Q: What does r²SCAN0 give for antiperovskite SnCa₃O (space group Pm3̄m) (+1.5% biaxial strain in the (110) plane)?
A: The mean atomic volume is 22.8 Å³ per atom.
In the lab, unstrained SnCa3O (Pm-3m) shows a volume of 22.59 Å³/atom (diffraction).